Calculated properties

Compound & Space group & System & Theory & Remark & Volume [Å³ per atom] & experimental value \\
\hline
monoclinic ordered Hf$_{0.5}$Zr$_{0.5}$Se$_{2}$ & C2/m & +1% equibiaxial strain in (100) & PBE+D3(BJ) & - & 25 & - \\
rhombohedral InAlGaScO$_{6}$ & R3 & uniaxially strained by +1.5% along [0001] & DFT (LDA) & - & 10 & - \\
orthorhombic ordered Cd$_{0.5}$Hg$_{0.5}$Se$_{0.5}$Te$_{0.5}$ & Pmm2 & -2% equibiaxial strain in (001) & Stillinger-Weber (force field) & - & 30 & - \\
monoclinic Si$_{4}$Ge$_{3}$ & C2/m & - & DFT-PBE & - & 20 & - \\
thortveitite-type indium disilicate & - & -1% equibiaxial strain in (001) & DFT-PBEsol & - & 12 & unstrained In2Si2O7 (C2/m): volume = 11.89 Å³/atom (300 K, diffraction) \\
BaTiO3 & Pm & +1% biaxial strain in the (001) plane & CHGNet 0.3.0 (machine-learned potential) & - & 14 & unstrained BaTiO3 (R3m): volume = 12.85 Å³/atom (diffraction) \\
cubic SnRh & P2$_{1}$3 & uniaxially strained by -0.5% along [110] & DFT-PBEsol & doubtful: the pseudopotential, basis or grid may have caused an error & 18 & unstrained SnRh (P213): volume = 16.90 Å³/atom (diffraction) \\
trigonal VMoC$_{2}$ & P-3m1 & - & DFT-PBE & - & 10 & - \\
rock-salt ZnO & Fm-3m & - & DFT-PBEsol & - & 10 & ZnO (P63mc): volume = 11.90 Å³/atom (293 K, diffraction) \\
Al2SeS & R3m & R3m order with 17% unlike pairs & PET-OMAD-S+D3(BJ) (machine-learned potential) & - & 22 & - \\
hexagonal LiNa$_{5}$Se$_{6}$ & P-62m & pressure: 6 GPa & DFT (LDA) & - & 20 & - \\
bct tin & I4/mmm & - & PBE+D3 & - & 28 & volume = 29.51 Å³/atom (diffraction) \\
monoclinic HfZr$_{2}$GeO$_{8}$ & Cm & - & DFT (r2SCAN) & - & 14 & - \\
Y3ZrFe14B6 & P6/mmm & - & DFT-PBE & - & 12 & - \\
tetragonal ZnBeSe$_{2}$ & I-42d & - & SevenNet-0 (machine-learned potential) & - & 20 & - \\
HfGeN2 & P4/mmm & - & DFT-PBEsol & - & 12 & - \\
cubic nickel oxide & Fm-3m & - & r2SCAN+rVV10 & not the ground state & 9 & volume = 9.11 Å³/atom (diffraction) \\
orthorhombic Sn$_{3}$Ag$_{12}$Sb & Pmm2 & uniaxially strained by +1.5% along [100] & PET-OMat-S (machine-learned potential) & - & 20 & - \\
cubic Bi$_{2}$Cd$_{3}$ & Pn-3m & - & SevenNet-0 (machine-learned potential) & - & 35 & - \\
monoclinic ordered AlAs$_{0.75}$Sb$_{0.25}$ & Cm & - & GFN1-xTB (tight binding) & - & 23 & - \\
tetragonal potassium tetrachloropalladate(II) & P4/mmm & +0.75% equibiaxial strain in (001) & PET-OMAD-S+D3(BJ) (machine-learned potential) & - & 27 & unstrained K2PdCl4 (P4/mmm): volume = 28.77 Å³/atom (diffraction) \\
rhombohedral ordered Sn$_{0.8}$Ge$_{0.2}$Se$_{0.2}$Te$_{0.8}$ & R3m & - & DFT-PBEsol & - & 29 & - \\
Cd2ZnTe3 & P3m1 & -3.6% biaxial strain in the (0001) plane & PET-OMat-S (machine-learned potential) & - & 32 & - \\
trigonal ordered MoSe$_{1.5}$Te$_{0.5}$ & P3m1 & -0.75% equibiaxial strain in (0001) & MACE-MPA-0+D3(BJ) (machine-learned potential) & - & 21 & - \\
orthorhombic tellurium tetrafluoride & P2$_{1}$2$_{1}$2$_{1}$ & - & PBE+D3(BJ) & - & 16 & volume = 16.07 Å³/atom (diffraction) \\
Ni2Ge & Pnma & -3% biaxial strain in the (100) plane & WC & - & 11 & - \\
orthorhombic ordered W$_{0.5}$Mo$_{0.5}$O$_{3}$ & Amm2 & - & revPBE & - & 15 & - \\
tetragonal GeSi$_{2}$ & I-4m2 & uniaxially strained by -2% along [001] & PET-OMAD-S (machine-learned potential) & - & 21 & - \\
hexagonal Nb$_{5}$VN$_{6}$ & P-6m2 & -2% equibiaxial strain in (11-20) & PET-OMAD-S (machine-learned potential) & - & 10 & - \\
tetragonal BaO2 & I4/mmm & - & PET-OMat-S (machine-learned potential) & - & 17 & volume = 16.33 Å³/atom (diffraction) \\
ZnCdO2 & P4/mmm & at 3 GPa & PET-OMat-S (machine-learned potential) & - & 12 & - \\
monoclinic Si$_{2}$CGe & Cm & +2% equibiaxial strain in (010) & CHGNet 0.3.0 (machine-learned potential) & doubtful: it relaxed to a cell whose proportions differ from the given one's by over 8% & 15 & - \\